compound, symmetry, functional, remark, result, lab value
tetragonal Mn2B, I4/mcm, r2SCAN0, -, spin moment per Mn atom 3.81 Bohr magnetons; spin moment per B atom 0.46 Bohr magnetons, -
AlB2-type MnB₂, -, rVV10, -, spin moment per Mn atom 2.11 Bohr magnetons, "ordered moment 2.6 μB (powder, for Mn, neutron diffraction)"
α-MnMoO₄, -, PBEsol, -, spin moment per Mn atom 3.85 Bohr magnetons, -
alabandite (MnS), -, MS2, -, spin moment per Mn atom 4.26 Bohr magnetons, "ordered moment 5 μB (α, for Mn, low temperature, neutron diffraction)"
rhombohedral Bi2 Mn1 Te4, "R3̄m, No. 166", r2SCAN+rVV10, -, spin moment per Mn atom 4.47 Bohr magnetons, "ordered moment 4.04 μB (for Mn, 10 K, neutron powder diffraction)"
Ni2In-type MnPtGa, -, LDA, -, spin moment per Mn atom 3.03 Bohr magnetons, -
α-Mn₂O₃, "Pbca, No. 61", r2SCAN+D3, -, spin moment per Mn atom 3.31 Bohr magnetons, "ordered moment 3.3 μB (for Mn, 2 K, neutron powder diffraction)"
monoclinic Mn3 S12 Sb4 Sm2, "C2/m, No. 12", RPBE, 4f moments left out, spin moment per Mn atom 4.20 Bohr magnetons, -